DFT (PBEsol) predicts that Hf2O8TiZr in C222 (biaxial ε∥ = +1.5%, (001) plane) has a lattice parameter a of 5.635 Å, a lattice parameter b of 10.47 Å, a c-axis lattice parameter of 5.459 Å, a calculated density of 6.434 g cm⁻³, an average distance from each atom to its closest neighbor of 2.003 Å and a d_min(Ti–first shell) of 1.954 Å.
PBE+D3(BJ) predicts that SnCuO2 in P4mm has a ΔEf of -0.82 eV per atom.
PW91 gives O3SnZn in C2/m (-3% uniaxial deformation along [001]) a strain energy per atom of 3.201 meV atom⁻¹ and a uniaxial stress (+ tensile, − compressive) of -2.584 GPa.
DFT (PBE) gives Co2NiRuSi8 in P4/mmm a N(E) within ~0.4 eV of EF of 0.339 states/eV per atom.
PBE+D3(BJ) gives gamma-InSe in R3m (+0.75% uniaxial deformation along [11-20]) (remark: without LO-TO splitting) a highest Γ-point phonon frequency of 221 cm^-1. Experimentally, unstrained InSe (gamma (layered), R3m) has a highest zone-centre phonon of 227 cm⁻¹ (Raman).
PET-OMat-S (machine-learned potential) gives CoCu3 in R-3m a K0 of 153 GPa.
r2SCAN meta-GGA gives Br4F2Na3Sc in I4/mmm a calculated lowest direct band-gap energy E_dir of 4.134 eV.
PET-MAD-S 1.6 (machine-learned potential) predicts that O6ScSn2Ta in Fm-3m (at p = 5 GPa) has a volume per atom of 12.9 Å³/atom.
PBE+D3(BJ) gives PtS4Zr in P2/m (+3% uniaxial deformation along [010]) a lattice parameter a of 5.548 Å, a lattice parameter b of 3.717 Å, a c-axis lattice parameter of 5.785 Å, a calculated density of 5.784 g cm⁻³, an average distance from each atom to its closest neighbor of 2.458 Å and a d_min(Zr–first shell) of 2.540 Å.
DFT (PBE) gives Li16Nb2N8O in R-3 (-0.8% biaxial strain in the (0001) plane) a strain energy per atom of 0.717 meV atom⁻¹ and an average in-plane normal stress (+ tensile, − compressive) of -1.246 GPa.
DFT (PBEsol) gives Co2NiSi3 in P4/mmm (in the RuCo2Si3 lattice) a c-axis resistivity–mean free path product of 18.80 10⁻¹⁶ Ω m².
DFT (PBEsol) predicts that HgMgS2 in R3m (biaxial ε∥ = -1.2%, (0001) plane) has a strain energy per atom of 2.130 meV atom⁻¹ and an average in-plane normal stress (+ tensile, − compressive) of -1.187 GPa.